DFT results

- trigonal ordered Sn0.5Si0.5O2 [P312]: HSE06+BSE binding energy of the lowest zero-momentum exciton 0.988 eV, energy of the lowest optically active exciton 2.845 eV, n at 589 nm including e–h interaction 1.689
- triclinic Ag3AuSb4Te4 [P-1], P-1 site ordering, fraction of unlike pairs = 50%: PET-OMat-S (machine-learned potential) mean atomic volume 29.3 A^3/atom
- tetragonal Sr2CaPBi [P4/mmm], at a pressure of 3 GPa: r2SCAN+D4 mean atomic volume 33.2 A^3/atom
- TaIrCuAl5 [P3m1]: TM mean atomic volume 15.3 A^3/atom
- cubic SnTe2 [Pa-3], ε_biax = -3% in the (111) plane: PBEsol mean atomic volume 34.4 A^3/atom
- monoclinic In4AlN2As3 [Cm]: r2SCAN E_f -0.15 eV per atom
- tetragonal V2Ni3 [I4/mmm]: MACE-MPA-0 (machine-learned potential) incompressibility 183 GPa
- monoclinic WPt2Se4STe [Cm]: HLE17 computed energy gap 0.00 eV
- rhombohedral ordered In0.5Ga2.5BN4 [R3m]: PET-OMat-S (machine-learned potential) mean atomic volume 10.8 A^3/atom
- tetragonal ordered CaSrSi0.5Ge0.5 [P-4m2]: PBEsol mean atomic volume 33.0 A^3/atom
- tetragonal VPt7Ge2 [I4/mmm]: r2SCAN (remark: doubtful) E_f -0.48 eV per atom
- monoclinic SiF4 [C2/c]: HSE06+D3 mean atomic volume 15.1 A^3/atom [expt.: SiF4 (I-43m): volume = 15.83 Å³/atom (diffraction)]
- Li5NBr2 [Immm]: LAK computed energy gap 2.90 eV
- orthorhombic YB2C [Pmma]: PET-OMat-S (machine-learned potential) mean atomic volume 11.2 A^3/atom
- rhombohedral K3AuS2 [R32]: SG4 computed minimum vertical band gap 1.944 eV
- triclinic TeSe [P1]: HSE06+D3 mean atomic volume 31.5 A^3/atom
- rhombohedral Pb4SrTe5 [R-3m], ε_biax = +0.8% in the (0001) plane: PET-OMat-S (machine-learned potential) mean atomic volume 36.3 A^3/atom
- orthorhombic Ta2NbMoSe8 [Pmm2]: r2SCAN+rVV10 average DOS within approximately ±0.4 eV of the Fermi level 0.553 states/eV per atom
- orthorhombic Al4CO4 [Cmc21]: PBEsol median photon energy of the optical transitions 8.780 eV
- hexagonal V2InN [P63/mmc], same cell size and shape as Ti2InN: r2SCAN average DOS within approximately ±0.2 eV of the Fermi level 0.880 states/eV per atom
- triclinic C18H4F4N4Se4 [P-1]: r2SCAN+D4 (remark: without LO-TO splitting) highest phonon wavenumber at q = 0 (without LO–TO splitting) 3218 cm^-1
- rhombohedral Y6NbSe12 [R-3]: WC average DOS within approximately ±0.4 eV of the Fermi level 0.494 states/eV per atom
- orthorhombic Au6Pd2Sn3Sb [Pmm2]: PBEsol+DMFT maximum PM-phase persistent d-shell moment 0.023 μ_B, maximum equal-time d-shell moment 0.621 μ_B, mass enhancement m*/m 1.008
- monoclinic In5BN5P [Cm]: PBEsol average DOS within approximately ±0.4 eV of the Fermi level 0.039 states/eV per atom